With r²SCAN, we obtain for half-Heusler LiZnP a ∂E_g/∂p of -24.1 meV/GPa, a computed ∂E_g/∂(ln V) of 1.69 eV, a computed dE_g^dir/d ln V of -5.93 eV and a bulk modulus under hydrostatic loading of 70.0 GPa.
With r2SCAN+rVV10, we obtain for monoclinic ZrGeF₆ (P2/c) a ∂E_g/∂p of -44.8 meV/GPa, a computed ∂E_g/∂(ln V) of 1.46 eV, a computed dE_g^dir/d ln V of 1.50 eV and a bulk modulus under hydrostatic loading of 32.5 GPa.
Calculations on monoclinic copper scandium selenide CuScSe₂ (C2/m) with r²SCAN yield a ∂E_g/∂p of -43.0 meV/GPa, a computed ∂E_g/∂(ln V) of 2.62 eV, a computed dE_g^dir/d ln V of 1.91 eV and a bulk modulus under hydrostatic loading of 60.8 GPa.
With r²SCAN, we obtain for zinc blende MnSe a ∂E_g/∂p of -58.9 meV/GPa, a computed ∂E_g/∂(ln V) of 3.06 eV, a computed dE_g^dir/d ln V of 2.61 eV, a volume dependence of the magnetic moment, ∂ln m/∂ln V of 0.22 and a bulk modulus under hydrostatic loading of 52.0 GPa.
Calculations on BiOF (Pnma) with r2SCAN+rVV10 yield a ∂E_g/∂p of -19.0 meV/GPa, a computed ∂E_g/∂(ln V) of 1.49 eV, a computed dE_g^dir/d ln V of 0.62 eV and a bulk modulus under hydrostatic loading of 78.3 GPa.
Calculations on orthorhombic cesium manganese telluride Cs₂MnTe₂ (Ibam) with r2SCAN+rVV10 yield a ∂E_g/∂p of -66.5 meV/GPa, a computed ∂E_g/∂(ln V) of 1.19 eV, a computed dE_g^dir/d ln V of 1.34 eV, a volume dependence of the magnetic moment, ∂ln m/∂ln V of 0.10 and a bulk modulus under hydrostatic loading of 17.8 GPa.
Calculations on tetragonal barium gold oxide BaAu₂O₄ (I4₁/a) with r²SCAN yield a ∂E_g/∂p of 13.4 meV/GPa, a computed ∂E_g/∂(ln V) of -1.32 eV, a computed dE_g^dir/d ln V of -1.90 eV and a bulk modulus under hydrostatic loading of 98.2 GPa.
With r²SCAN, we obtain for trigonal strontium magnesium niobium oxide Sr₃MgNb₂O₉ (P3̄m1) a ∂E_g/∂p of 7.3 meV/GPa, a computed ∂E_g/∂(ln V) of -1.10 eV, a computed dE_g^dir/d ln V of -1.73 eV and a bulk modulus under hydrostatic loading of 151 GPa.
With r2SCAN+rVV10, we obtain for triclinic silver phosphide AgP₁₀ (P1̄) a ∂E_g/∂p of -127 meV/GPa, a computed ∂E_g/∂(ln V) of 2.27 eV, a computed dE_g^dir/d ln V of 2.17 eV and a bulk modulus under hydrostatic loading of 17.9 GPa.
With r²SCAN, we obtain for CuMg14ZnO16 (Pmmm) a ∂E_g/∂p of -5.8 meV/GPa, a computed ∂E_g/∂(ln V) of 0.98 eV and a bulk modulus under hydrostatic loading of 169 GPa.
Calculations on orthorhombic Hg₂CdTe₂S (Cmc2₁) with r2SCAN+rVV10 yield a ∂E_g/∂p of 50.5 meV/GPa, a computed ∂E_g/∂(ln V) of -2.43 eV, a computed dE_g^dir/d ln V of -2.43 eV and a bulk modulus under hydrostatic loading of 48.2 GPa.
Calculations on orthorhombic strontium lanthanum tantalum oxide Sr₂LaTa₃O₁₁ (Immm) with r²SCAN yield a ∂E_g/∂p of 9.3 meV/GPa, a computed ∂E_g/∂(ln V) of -1.16 eV, a computed dE_g^dir/d ln V of -1.42 eV and a bulk modulus under hydrostatic loading of 124 GPa.
With r2SCAN+rVV10, we obtain for SrPS4 (P-1) a ∂E_g/∂p of -100 meV/GPa, a computed ∂E_g/∂(ln V) of 2.66 eV, a computed dE_g^dir/d ln V of 1.60 eV and a bulk modulus under hydrostatic loading of 26.6 GPa.
With r2SCAN+U, we obtain for rhombohedral cobalt manganese chromium oxide CoMnCr₂O₆ (R3) a ∂E_g/∂p of 7.4 meV/GPa, a computed ∂E_g/∂(ln V) of -1.61 eV, a computed dE_g^dir/d ln V of -1.65 eV, a volume dependence of the magnetic moment, ∂ln m/∂ln V of 0.35 and a bulk modulus under hydrostatic loading of 219 GPa.
Calculations on triclinic YAl₆Si₁₈O₂N₃₀ (P1) with r²SCAN yield a ∂E_g/∂p of 2.0 meV/GPa, a computed ∂E_g/∂(ln V) of -0.42 eV, a computed dE_g^dir/d ln V of -0.42 eV and a bulk modulus under hydrostatic loading of 214 GPa.
Calculations on monoclinic TeS₂ (C2) with r2SCAN+rVV10 yield a ∂E_g/∂p of -166 meV/GPa, a computed ∂E_g/∂(ln V) of 2.31 eV, a computed dE_g^dir/d ln V of 2.82 eV and a bulk modulus under hydrostatic loading of 13.9 GPa.
Calculations on tetragonal Ca₂FeO₃Br (P4/nmm) with r2SCAN+U+rVV10 yield a ∂E_g/∂p of -6.0 meV/GPa, a computed ∂E_g/∂(ln V) of 0.26 eV, a computed dE_g^dir/d ln V of 0.16 eV, a volume dependence of the magnetic moment, ∂ln m/∂ln V of 0.03 and a bulk modulus under hydrostatic loading of 43.2 GPa.
With r2SCAN+rVV10, we obtain for monoclinic Sb₂O₂(CO₃) (Cm) a ∂E_g/∂p of -90.3 meV/GPa, a computed ∂E_g/∂(ln V) of 2.38 eV, a computed dE_g^dir/d ln V of 3.64 eV and a bulk modulus under hydrostatic loading of 26.4 GPa.
With r2SCAN+rVV10, we obtain for rhombohedral bismuth telluride Bi₂Te₃ (R3m) a ∂E_g/∂p of -110 meV/GPa, a computed ∂E_g/∂(ln V) of 3.07 eV, a computed dE_g^dir/d ln V of 3.07 eV and a bulk modulus under hydrostatic loading of 27.8 GPa. In the lab, Bi2Te3 (R-3m) shows a pressure slope of the gap of -20 meV/GPa and a bulk modulus of 28.1 GPa (powder, equation-of-state fit below 3.2 GPa).
With r2SCAN+U, we obtain for Fe10O11 (P-1) a ∂E_g/∂p of -16.7 meV/GPa, a computed ∂E_g/∂(ln V) of 2.68 eV, a volume dependence of the magnetic moment, ∂ln m/∂ln V of 0.11 and a bulk modulus under hydrostatic loading of 160 GPa.
With r2SCAN+rVV10, we obtain for triclinic C₁₈H₂₆CuN₄O₈S₂ (P1̄) a ∂E_g/∂p of 1.9 meV/GPa, a computed ∂E_g/∂(ln V) of -0.04 eV, a computed dE_g^dir/d ln V of 0.01 eV and a bulk modulus under hydrostatic loading of 18.8 GPa.
Calculations on monoclinic AuPS₂ (Cm) with r2SCAN+rVV10 yield a ∂E_g/∂p of -20.9 meV/GPa, a computed ∂E_g/∂(ln V) of 0.60 eV, a computed dE_g^dir/d ln V of 0.76 eV and a bulk modulus under hydrostatic loading of 28.9 GPa.
With r²SCAN, we obtain for orthorhombic CuTa2O6 (Pmmm) a ∂E_g/∂p of 0.2 meV/GPa, a computed ∂E_g/∂(ln V) of -0.05 eV, a volume dependence of the magnetic moment, ∂ln m/∂ln V of 0.13 and a bulk modulus under hydrostatic loading of 195 GPa.
Calculations on Sr4O(SeO3)Se2 (Pm) with r²SCAN yield a ∂E_g/∂p of 32.0 meV/GPa, a computed ∂E_g/∂(ln V) of -1.61 eV, a computed dE_g^dir/d ln V of -1.78 eV and a bulk modulus under hydrostatic loading of 50.3 GPa.
With r2SCAN+rVV10, we obtain for tetragonal copper indium gallium telluride Cu₂InGaTe₄ (I4̄2m) a ∂E_g/∂p of 34.5 meV/GPa, a computed ∂E_g/∂(ln V) of -1.90 eV, a computed dE_g^dir/d ln V of -3.38 eV and a bulk modulus under hydrostatic loading of 55.1 GPa.
Calculations on monoclinic (NH₄)₂Mn₃(P₂O₇)₂·2H₂O (P2₁/c) with r2SCAN+U+rVV10 yield a ∂E_g/∂p of 14.8 meV/GPa, a computed ∂E_g/∂(ln V) of -0.83 eV, a computed dE_g^dir/d ln V of -0.83 eV, a volume dependence of the magnetic moment, ∂ln m/∂ln V of 0.02 and a bulk modulus under hydrostatic loading of 56.0 GPa.
With r²SCAN, we obtain for monoclinic BaGe(AsO₄)₂ (C2/m) a ∂E_g/∂p of 57.4 meV/GPa, a computed ∂E_g/∂(ln V) of -3.43 eV, a computed dE_g^dir/d ln V of -2.36 eV and a bulk modulus under hydrostatic loading of 59.8 GPa.
With r2SCAN+U, we obtain for monoclinic Na₄Ni₇(PO₄)₆ (Cm) a ∂E_g/∂p of -21.0 meV/GPa, a computed ∂E_g/∂(ln V) of 1.79 eV, a computed dE_g^dir/d ln V of 1.89 eV, a volume dependence of the magnetic moment, ∂ln m/∂ln V of 0.01 and a bulk modulus under hydrostatic loading of 85.4 GPa.
Calculations on monoclinic C₆H₄Ag₂N₄ (P2₁/c) with r2SCAN+rVV10 yield a ∂E_g/∂p of -76.3 meV/GPa, a computed ∂E_g/∂(ln V) of 1.50 eV, a computed dE_g^dir/d ln V of 1.43 eV and a bulk modulus under hydrostatic loading of 19.7 GPa.
Calculations on orthorhombic silver magnesium fluoride AgMg₂F₅ (Cmcm) with r²SCAN yield a ∂E_g/∂p of -1.1 meV/GPa, a computed ∂E_g/∂(ln V) of 0.08 eV, a computed dE_g^dir/d ln V of 0.09 eV and a bulk modulus under hydrostatic loading of 70.7 GPa.
Calculations on orthorhombic indium tungsten oxide In₂WO₆ (P2₁2₁2₁) with r²SCAN yield a ∂E_g/∂p of 17.9 meV/GPa, a computed ∂E_g/∂(ln V) of -2.95 eV, a computed dE_g^dir/d ln V of -2.95 eV and a bulk modulus under hydrostatic loading of 165 GPa.
With r2SCAN+U, we obtain for triclinic magnesium zirconium vanadium oxide MgZrV₂O₆ (P1) a ∂E_g/∂p of -8.0 meV/GPa, a computed ∂E_g/∂(ln V) of 1.48 eV, a computed dE_g^dir/d ln V of 1.56 eV, a volume dependence of the magnetic moment, ∂ln m/∂ln V of 0.24 and a bulk modulus under hydrostatic loading of 185 GPa.